DFT results

## alpha-magnesium hydride(100) slab [#136], thickness t = 6.7 Å
HSE06 results
calculated E_gap: 4.26 eV

## chalcopyrite silver gallium sulfide(110) slab [#122], thickness t = 10.0 Å
PBEsol results
surface energy σ: 0.42 J/m2

## TeS3 [Im-3m], Se substituting for Te, 1 in 8
AM05 results
DOS within ~0.4 eV of EF: 0.568 states/eV per atom

## MgScAlO₄(112̄0) slab [#160], thickness t = 6.5 Å
PBE results
remark: doubtful: it includes the strain energy of another functional's geometry
surface energy σ: 1.18 J/m2

## BN (boron nitride) [#42], 2D slab, 4 layers thick
PBE results
CBM depth below vacuum: 1.98 eV
experimental value: BN (cubic, F-43m): electron affinity -0.3 eV

## Ge4Se3S, Sb substituting for S in a sheet, 1 in 4
PBE results
ΔE_sub: 1.63 eV

## H-phase Ti₂AlN, neutral missing N atom, 32-atom simulation cell
PBEsol results
DOS within ~0.4 eV of EF: 0.548 states/eV per atom

## RhCo(112̄0) slab [#166], thickness t = 9.1 Å
PBEsol results
mean NN distance: 2.478 Å
distance between the top and bottom atomic planes of the slab: 7.764 Å
shortest interatomic distance d_min: 2.368 Å

## chalcopyrite copper gallium diselenide(110) slab, thickness t = 5.9 Å
r2SCAN results
CBM depth below vacuum: 4.71 eV
experimental value: CuGaSe2 (I-42d): electron affinity 4 eV

## HfZrTiN₃ [#44]
revPBE results
DOS within ~0.2 eV of EF: 0.398 states/eV per atom

## Fe₂CoNi [#25]
PBEsol results
unit cell dimension a: 3.468 Å
unit-cell parameter b: 4.971 Å
unit-cell parameter c: 7.502 Å

## HfPtGe2 [Pmn21]
PET-MAD-S 1.6 (machine-learned potential) results
cell volume per atom: 18.0 Å3/atom

## ordered Sn₀.₁₂₅Ge₀.₈₇₅ [#215], neutral missing Sn atom, 32-atom simulation cell
vdW-DF-cx results
DOS within ~0.4 eV of EF: 0.255 states/eV per atom

## scheelite-type AgO₄I(001) slab, thickness t = 5.8 Å
r2SCAN results
CBM depth below vacuum: 6.30 eV

## Sc₅InN₆(100) slab [#12], thickness t = 14.3 Å
PBE results
VBM depth below vacuum: 3.04 eV

## ordered Sn₀.₂₅Ge₀.₇₅ [#31], neutral Sn self-interstitial, 32-atom simulation cell
HSE03 results
calculated HOMO-LUMO energy gap ΔEHL: 0.000 eV

## NbMn(101̄0) slab [#166], thickness t = 3.4 Å
LDA results
remark: doubtful
calculated E_gap: 0.00 eV

## Na₂Ga₂Si₃GeO₁₂ [#1]
MACE-MPA-0 (machine-learned potential) results
Hill shear modulus: 58.96 GPa
E_VRH: 149.3 GPa
highest Γ-point phonon frequency of the simulation cell: 1001 cm^-1
mixing energy relative to NaGaSi₂O₆ and NaGaGe₂O₆ in the C2/c structure: 3.119 meV per atom
polycrystalline Poisson's ratio ν (Hill average): 0.266
longitudinal wave speed cL in a polycrystal: 6.830 km s⁻¹

## Hf3ZrN4 [Pm-3m]
PBE results
polycrystalline Poisson's ratio ν (Hill average): 0.253

## rutile vanadium dioxide(001) slab [#136], thickness t = 7.0 Å
PET-OMat-S (machine-learned potential) results
surface energy σ: 1.52 J/m2

## MoNi3 [Pmmn], (100) surface, 6.2 Å film
LDA results
surface energy σ: 2.78 J/m2

## 2H-cadmium iodide, 2D slab, 2 layers thick
PBEsol+D3(BJ) results
VBM depth below vacuum: 6.11 eV

## KNbO₃ (potassium niobate) [#38], neutral missing K atom, 30-atom supercell, referenced to the pure elements
PBE results
remark: doubtful: it includes the strain energy of another functional's geometry
defect formation enthalpy ΔHf: 4.24 eV

## ordered Ga₀.₆Al₀.₄Sb(100) slab [#44], thickness t = 4.3 Å
PBE results
CBM depth below vacuum: 3.50 eV

## TiAgAl2 [P4/mmm]
PBEsol results
DOS within ~0.2 eV of EF: 0.553 states/eV per atom
mean carrier speed at the Fermi energy: 4.011 10⁵ m/s
Hill shear modulus: 50.25 GPa
E_VRH: 132.0 GPa
elastic tensor component C11: 200.3 GPa
elastic tensor component C12: 52.12 GPa

## rock-salt lead sulfide(001) slab [#225], thickness t = 17.5 Å
HSE06@PBE results
calculated minimum direct energy gap: 1.233 eV
experimental value: bulk PbS (rocksalt, Fm-3m): smallest direct gap 0.41 eV (300 K, direct)

## 4H-tin disulfide
HSE06 results
calculated E_gap: 1.97 eV
experimental value: band gap 2.22 eV (4-layer polytype, optical absorption)

## InGa₂Se₃, 2D slab
PBEsol results
remark: doubtful
CBM depth below vacuum: 4.07 eV

## ordered Ge₂.₅Si₀.₅N₄ [#82], O atom occupying a N lattice site (next to 3 Ge), 1 out of 16
PBEsol results
remark: doubtful
total magnetic moment per cell: 0.110 μ_B
maximum atom-resolved spin moment: 0.013 μ_B

## Al6As5Sb [P3m1], neutral As vacancy (site 2 of 5), 36-atom cell, from the pure elements
PBE results
defect formation enthalpy ΔHf: 3.55 eV

## vacancy-ordered double perovskite Cs2WCl6 [Fm-3m], (111) surface, 6.1 Å film
PBE results
surface energy σ: 0.06 J/m2

## zinc-blende indium arsenide, Pb atom occupying an In lattice site, 12.5% Pb doping
PBEsol results
unit cell dimension a: 6.149 Å
average nearest-neighbor distance at the 4-coordinate dopant site: 2.758 Å
volume change per atom: 2.880 %